compound  space group  system  theory  remark  result  observed
monoclinic FeAl₃O₆  Pc  -  r²SCAN  -  largest spin moment on one atom 4.090 μB  -
rhombohedral Al₇As₄Sb₃  R3m  -  LDA  -  volume 24.9 Å³/atom  -
monoclinic CoNi₃GeSi₃  Pm  -  PBEsol  -  theoretical band gap 0.00 eV  -
orthorhombic YTaO₄  Cmmm  -  WC  -  theoretical smallest direct gap 2.703 eV  YTaO4 (C2/c): band gap = 5.0 eV (transmittance)
Cu  Fm-3m  -3% biaxial strain in the (110) plane  GFN1-xTB (tight binding)  -  volume 13.7 Å³/atom  unstrained Cu (Fm-3m): volume = 11.81 Å³/atom (diffraction)
geikielite (MgTiO3)  R-3  -  r2SCAN+rVV10  -  formation energy -3.30 eV/atom  formation enthalpy = -1573 kJ/mol, or -3.2601 eV/atom (geikielite, rhombohedral, 298 K)
rhombohedral Ni₃Au₃Sn₂  R-3m  -0.75% (11-20) biaxial strain  PET-OMat-S (machine-learned potential)  -  energy relative to the unstrained cell 0.552 meV/atom; mean in-plane stress, positive in tension -0.723 GPa  -
MgCdSSe  P3m1  -2.4% biaxial strain in the (10-10) plane  PBE  without LO-TO splitting  highest zone-center phonon 305 cm-1  -
trigonal Ga₃Al₃As₅Sb  P3m1  +1.5% (10-10) biaxial strain  PBE  -  energy relative to the unstrained cell 4.032 meV/atom; mean in-plane stress, positive in tension 1.796 GPa  -
GaScBN3  P3m1  -  PBE  -  volume 10.8 Å³/atom  -
Ni3AgZn4  Cmmm  -  PBEsol  -  lattice constant a 6.101 Å; lattice constant b 11.98 Å; lattice constant c 2.715 Å; density 9.128 g/cm³; mean distance to the nearest neighbour 2.510 Å  -
rhombohedral YAlO₃  R-3c  +3% equibiaxial strain in (0001), other strain components zero  PET-OMat-S (machine-learned potential)  -  energy relative to the unstrained cell 28.11 meV/atom; mean in-plane stress, positive in tension 13.61 GPa  -